Compound  Symmetry  Theory  Bulk modulus [GPa]  experiment
FeLaO₃  R-3  r2SCAN+U  140  FeLaO3 (Pnma): bulk modulus = 172 GPa (high-pressure diffraction)
Mg₂ScO₅B  P2/m  r2SCAN  159  -
SnLi₄S₄  I-42m  r2SCAN  31  -
Tl3SrInTe3  Fmm2  r2SCAN+rVV10  31  -
YMo2Si2C  P4/mmm  r2SCAN  186  -
Cs3RbO2  R-3m  r2SCAN+rVV10  14  -
GaAuHf  P-6m2  r2SCAN  146  -
CaTa2O4  Pnnm  r2SCAN  174  -
Cr₂SrK₂O₈  R-3m  r2SCAN+rVV10  51  -
MnK₂Se₂  Ibam  r2SCAN+rVV10  26  -
LuF3  Pnma  r2SCAN  80  -
Be₂SiO₄  I-42d  r2SCAN  205  Be2SiO4 (phenakite, R-3): bulk modulus = 201 GPa (single crystal, isothermal, single-crystal XRD compression)